Simulation summary

We ran PBEsol on a two-dimensional structure of CoBr$_2$ (both in-plane lattice constants changed by +3%) and found that its largest spin moment on one atom is 2.425 μB, its energy relative to the unstrained cell is 8.546 meV/atom and its mean in-plane stress, positive in tension is 1.241 N/m.
When Bi$_2$PrO$_4$I (P4/mmm) (at 8 gigapascals) is calculated with PBE+U, the largest spin moment on one atom is 1.906 μB.
We ran PBE+U on EuZnAl (Pnma) and found that its largest spin moment on one atom is 6.750 μB.
When CrNaSe$_2$ (C2/m) (at 3 gigapascals) is calculated with HSE06 (remark: not the ground state), the largest spin moment on one atom is 3.139 μB. Measurements on CrNaSe2 (R-3m) at ambient pressure find an ordered moment of 2.3 μB (for Cr, neutron diffraction).
When yavapaiite-type MoBaP$_2$O$_8$ is calculated with LDA, the largest spin moment on one atom is 1.551 μB. When MoBaP2O8 (C2/m) is measured, the ordered moment is 1.42 μB (for Mo, with a calculated covalent form factor, at 1.5 K, by neutron diffraction, on a powder).
When Cr2Br5 (C2/c) is calculated with LDA, the largest spin moment on one atom is 3.982 μB.
When ZrCoH$_3$ (Cmcm) (ferromagnetic order) is calculated with rev-vdW-DF2 (remark: doubtful), the largest spin moment on one atom is 0.185 μB.
We ran revPBE on a two-dimensional structure of VCoS$_2$Br$_2$ and found that its largest spin moment on one atom is 1.942 μB.
We ran PBE+U on ZnCoRb$_2$F$_6$ (P4/mmm) and found that its largest spin moment on one atom is 2.810 μB.
When bismuth chromium vanadium oxide (BiCrVO6) (No. 102) is calculated with r2SCAN, the largest spin moment on one atom is 2.780 μB.
When Ba4CoFe8O17 (C2) is calculated with PBE+U, the largest spin moment on one atom is 4.280 μB.
When calcite-type manganese(II) carbonate (ferromagnetic (10-10) planes stacked antiferromagnetically) is calculated with PBE+U, the largest spin moment on one atom is 4.649 μB. In experiments on MnCO3 (calcite, R-3c), the ordered moment is 5 μB (for Mn).
When VCoMg$_2$O$_6$ (P2$_1$/m) is calculated with PBE+U, the largest spin moment on one atom is 0.000 μB.
When Gd$_4$S$_3$Br$_6$ (C2/c) is calculated with PBE+U, the largest spin moment on one atom is 6.870 μB.
When NiMnF$_4$ (Cmmm) (-1% (001) biaxial strain) is calculated with PBEsol, the largest spin moment on one atom is 4.417 μB, the energy relative to the unstrained cell is 1.398 meV/atom and the mean in-plane stress, positive in tension is -1.456 GPa.
When MnLi$_2$Cl$_4$ (Fmmm) (+1.5% (001) biaxial strain) is calculated with PBE, the largest spin moment on one atom is 4.391 μB, the energy relative to the unstrained cell is 1.308 meV/atom and the mean in-plane stress, positive in tension is 0.760 GPa.
We ran WC on TiHf2NbO8 (Cmmm) and found that its largest spin moment on one atom is 0.461 μB.
When V$_2$Al$_2$Cs$_2$O$_9$ (P$\bar{1}$) is calculated with PBE+U, the largest spin moment on one atom is 0.000 μB.
When Cr$_2$Cs$_6$O$_5$ (Cm) (+1% axial strain along [100] at fixed cross-section) is calculated with PBE, the largest spin moment on one atom is 1.954 μB, the energy relative to the unstrained cell is 0.207 meV/atom and the uniaxial stress, positive in tension is 0.334 GPa.
We ran HSEsol on BiFeO3 (R3c) (+2% biaxial strain in the (10-10) plane) and found that its largest spin moment on one atom is 3.953 μB. In the lab, unstrained BiFeO3 (R3c) shows an ordered moment of 3.75 μB (for Fe).
When TiSnMn$_2$O$_6$ (R3) is calculated with mBJ, the largest spin moment on one atom is 4.559 μB.
We ran LDA (VWN) on CdCl2-type CoCl$_2$ (R$\bar{3}$m) (+1.6% axial strain along [11$\bar{2}$0] at fixed cross-section) and found that its largest spin moment on one atom is 2.485 μB. Measurements on unstrained CoCl2 (rhombohedral, R-3m) find an ordered moment of 3.1 μB (for Co, neutron diffraction).
We ran r2SCAN on EuPbTe2 (R-3m) and found that its largest spin moment on one atom is 6.581 μB.
We ran r2SCAN on monoclinic MnNaO$_2$ (remark: not the ground state) and found that its largest spin moment on one atom is 3.708 μB. In the lab, it shows an ordered moment of 2.92 μB (for Mn).